WTeO₅ (P2₁) (no spin) was studied in r2SCAN+rVV10, where its cell volume per atom equals 14.6 A^3/atom.
CdSb (Immm) was studied in r²SCAN, where its cell volume per atom equals 25.7 A^3/atom. Experiment gives CdSb (Pbca) a volume of 28.46 Å³/atom (diffraction).
Within r²SCAN, Lu₃InO₆ (Ia-3) is found to have a cell volume per atom of 13.7 A^3/atom.
Within r²SCAN, Y₄NbTe₅ (I4/m) is found to have a cell volume per atom of 28.6 A^3/atom.
CsTaB₆O₁₂ (R-3c) was studied in r2SCAN+rVV10, where its cell volume per atom equals 11.7 A^3/atom.
Within r²SCAN, NaHfF5 (R-3) is found to have a cell volume per atom of 12.4 A^3/atom.
Within r²SCAN, LaZn₂ (Imma) is found to have a cell volume per atom of 22.1 A^3/atom. Measurements on LaZn2 (Imma) find a volume of 23.00 Å³/atom (diffraction).
LaWRe (Imma) was studied in r²SCAN, where its cell volume per atom equals 20.5 A^3/atom.
NiP₈ (I-4) was studied in r²SCAN, where its cell volume per atom equals 17.5 A^3/atom.
Within r²SCAN, Mg₂Au (Pnma) is found to have a cell volume per atom of 19.0 A^3/atom. In experiments on it, the volume is 19.01 Å³/atom (diffraction).
Within r²SCAN, LiGdReH₆ (R3m) is found to have a cell volume per atom of 9.7 A^3/atom.
Within r2SCAN+rVV10, Rb₄Hg₃Sn₃F₁₈ (P-3) is found to have a cell volume per atom of 17.4 A^3/atom.
Within r²SCAN, PbBr6 (I4/mmm) is found to have a cell volume per atom of 36.3 A^3/atom.
Na3RhF6 (Fm-3m) was studied in r2SCAN+rVV10, where its cell volume per atom equals 13.5 A^3/atom.
Na3LuF6 (P-1) was studied in r²SCAN, where its cell volume per atom equals 13.4 A^3/atom.
Pr₃Ga₅O₁₂ (Pm) was studied in r²SCAN, where its cell volume per atom equals 11.7 A^3/atom.
ordered Rb₀.₅Na₀.₅GeI₃ (P1) was studied in r²SCAN, where its cell volume per atom equals 40.2 A^3/atom.
TaV₄C₅ (I4/m) was studied in r²SCAN, where its cell volume per atom equals 9.4 A^3/atom.
Within r²SCAN, rhombohedral LaGaO3 (R-3c) is found to have a cell volume per atom of 11.8 A^3/atom. When it is measured, the volume is 11.91 Å³/atom (diffraction).
Within GGA-PBEsol, B2 ScAl (Pm-3m) is found to have a cell volume per atom of 18.7 A^3/atom.
Within r2SCAN+rVV10, Rb₂SiAs₂ (Ibam) is found to have a cell volume per atom of 31.7 A^3/atom.
InOCl (Pmmn) was studied in HSE06+D3, where its cell volume per atom equals 19.0 A^3/atom.
Within r2SCAN+rVV10, AgAu₃O₆ (Pc) is found to have a cell volume per atom of 12.8 A^3/atom.
Within r²SCAN, Ca4NiAu (Pmc21) is found to have a cell volume per atom of 30.4 A^3/atom.
KNbMoO₆ (R3m) was studied in r²SCAN, where its cell volume per atom equals 13.6 A^3/atom.
Within r²SCAN, SrMg₂As₂ (P-3m1) is found to have a cell volume per atom of 25.0 A^3/atom.
Within r²SCAN, Sr₂GaO₃Cl (P4/nmm) is found to have a cell volume per atom of 15.7 A^3/atom.
CaLa₄Ni₂N₃ (Amm2) was studied in r²SCAN, where its cell volume per atom equals 19.8 A^3/atom.
Within r²SCAN, Er₂Pd₆B (Fm-3m) is found to have a cell volume per atom of 15.9 A^3/atom.
CsHgI2Br (Pmm2) was studied in r2SCAN+rVV10, where its cell volume per atom equals 40.5 A^3/atom.
Hf₄Ti₂C (R-3m) was studied in r²SCAN, where its cell volume per atom equals 18.4 A^3/atom.
RuCu₂AlSi (P4/nmm) was studied in r²SCAN, where its cell volume per atom equals 12.3 A^3/atom.